Simulation summary

[HSE06+D3] delta-AlO(OH) (space group Pmn2₁, No. 31): calculated least direct gap = 8.16 eV
[BLYP] monoclinic Li₂In₂GeSe₆ (space group Cc, No. 9): volume = 29.5 Å³ per atom; vs experiment: volume = 25.68 Å³/atom (296 K, diffraction)
[PBEsol, at 300 K with vibrations, on the crystal relaxed again in that] Nb₂SnC MAX phase (space group P6₃/mmc, No. 194): volume = 15.7 Å³ per atom
[r2SCAN with independent particles and HSE06's gap, where absorption reaches 1 per μm] monoclinic Li₂WO₃(TeO₃) (space group P2₁/c, No. 14), on the r2SCAN structure: calculated optical gap = 4.98 eV
[vdW-DF-cx] orthorhombic SiSe2 (space group Ibam): volume = 27.3 Å³ per atom; vs experiment: volume = 28.25 Å³/atom (diffraction)
[PBE0] monoclinic TeCl₄ (space group C2/c, No. 15) (remark: it relaxed far from the starting structure): lattice constant a = 18.659 Å, lattice constant b = 10.589 Å, lattice constant c = 17.476 Å, cell angle β = 114.04 degrees
[rev-vdW-DF2] orthorhombic CsSCN (space group Pnma, No. 62): formation energy = -0.52 eV per atom; vs experiment: formation enthalpy = -50 kcal/mol (298 K, thiocyanate)
[HSEsol] magnetoplumbite-type SrFe₁₂O₁₉: magnetic moment = 0.62 μB per atom; vs experiment: saturation moment per atom = 0.631 μB (M-type hexagonal ferrite, low temperature)
[DFT-PBEsol] tetragonal BaCuSeF (space group P4/nmm, No. 129): lattice constant a = 4.168 Å, lattice constant c = 9.037 Å; vs experiment: a = 4.239, c = 9.122 Å
[r2SCAN+D3] inverse spinel CoGa₂O₄ (space group Imma, No. 74): lattice constant a = 5.755 Å, lattice constant b = 5.911 Å, lattice constant c = 8.344 Å
[DFT-r2SCAN] α-quartz-type GaAsO4 (space group P3121): bulk modulus = 36 GPa
[PBE+D3] tetragonal Mo₅Si₃: magnetic moment = 0.00 μB per atom
[revPBE] wurtzite CdSe (space group P6₃mc, No. 186) (remark: of the electrons alone, at long wavelengths): refractive index = 2.74, birefringence = 0.0129; vs experiment: refractive index = 2.57 (wurtzite, single crystal), size of the birefringence = 0.019 (single crystal, positive uniaxial)
[HSEsol] tetragonal Na₂ZnGe₂Se₆ (space group I4/mcm, No. 140): calculated least direct gap = 2.44 eV
[vdW-DF2] monoclinic Cs₂CO₃ (space group P2₁/c, No. 14): formation energy = -1.90 eV per atom; vs experiment: formation enthalpy = -1119 kJ/mol (298 K)
[HSE06+D3] MgCr2O4 (space group Cmcm): elastic constant C33 = 409 GPa, elastic constant C44 = 142 GPa, elastic constant C66 = 142 GPa
[r2SCAN0] cubic ZrTe₃O₈ (space group Ia3̄, No. 206): formation energy = -1.73 eV per atom
[HISS] sillenite-type Bi₁₂GeO₂₀, on the r2SCAN structure: calculated least direct gap = 4.52 eV
[AM05] tetragonal RhGa₃ (space group P4₂/mnm, No. 136): lattice constant a = 6.460 Å, lattice constant c = 6.535 Å; vs experiment: a = 6.481, c = 6.527 Å (powder XRD)
[AM05] C14 HfMn₂ (space group P6₃/mmc, No. 194): volume = 13.4 Å³ per atom; vs experiment: volume = 14.79 Å³/atom (diffraction)
[LAK] CdCl2 (space group R-3m), on the r2SCAN+rVV10 structure: calculated band gap = 4.44 eV; vs experiment: band gap = 6.4 eV (single crystal, near-normal-incidence reflectance)
[RPA] KF (space group Fm-3m), on the r2SCAN structure: formation energy = -2.92 eV per atom; vs experiment: formation enthalpy = -2.953 eV/atom (NaCl type, 298 K)
[PBE+D3] A15 V3Ir (space group Pm-3n): longitudinal speed of sound = 6.35 km/s, transverse speed of sound = 3.51 km/s, Debye temperature = 491 K; vs experiment: Debye temperature = 445 K (calorimetric, specific heat)
[B3LYP] huntite-type GdFe₃(BO₃)₄: volume = 10.2 Å³ per atom; vs experiment: volume = 9.87 Å³/atom (297 K, diffraction)